| compound | space group | functional | remark | net magnetization [Bohr magnetons per atom] | measured |
|---|---|---|---|---|---|
| F2 O2 Sr2 | C2/m | r2SCAN | - | 0.00 | - |
| Rh2GeAs | Pmn21 | r2SCAN | - | 0.00 | - |
| KZnAs | P63/mmc | PBEsol | - | 0.00 | - |
| Cs1 Cu1 Hf1 S3 | Cmcm | r2SCAN | - | 0.00 | - |
| SrSn2As2 | R-3m | PBE | - | 0.00 | - |
| antiperovskite Ca₃PN | Pnma | r²SCAN+rVV10 | - | 0.00 | - |
| cesium germanium triiodide (CsGeI₃) | R3m | r2SCAN | - | 0.00 | - |
| Ag2 K1 S4 V1 | I4̄2m | r²SCAN+rVV10 | - | 0.00 | - |
| Ag16 O5 | P4̄2m | r2SCAN | - | 0.00 | - |
| LaYO2Se | I4mm | r2SCAN | - | 0.00 | - |
| Ba1 H2 Pd1 | I4/mcm | PBEsol | - | 0.00 | - |
| Ga1 O3 Sb1 | R3m | r2SCAN | - | 0.00 | - |
| Ag1 Lu1 Se2 | P2₁2₁2₁ | r²SCAN+rVV10 | - | 0.00 | - |
| Bi2 La1 Li1 | P4/nmm | r²SCAN+rVV10 | - | 0.00 | - |
| Al3BC3 | P63/mmc | r2SCAN | - | 0.00 | - |
| zinc hydrogen sulfate (Zn(HSO₄)₂) | P2₁/c | r2SCAN | - | 0.00 | - |
| gadolinium(III) hydroxide (Gd(OH)₃) | P6₃/m | r2SCAN | - | 0.00 | saturation moment per atom = 0.9986 μB (powder, in a saturating field, 2 K, SQUID magnetisation) |
| aluminium selenide (Al₂Se₃) | Cc | HSE06 | - | 0.00 | - |
| Ba4 Cd1 Ge6 | P6̄m2 | PBE | - | 0.00 | - |
| Al3 Au1 Ga2 Mg3 | P6̄2m | r2SCAN | - | 0.00 | - |
| BaNiSn3 | Pm-3m | r²SCAN+rVV10 | - | 0.00 | - |
| HoAs | Fm-3m | r2SCAN | 4f moments left out | 0.00 | - |
| Ca2ZnTe | Fm-3m | r²SCAN+rVV10 | - | 0.09 | - |
| H3 Rb1 Se10 Si4 | P1 | r²SCAN+rVV10 | - | 0.00 | - |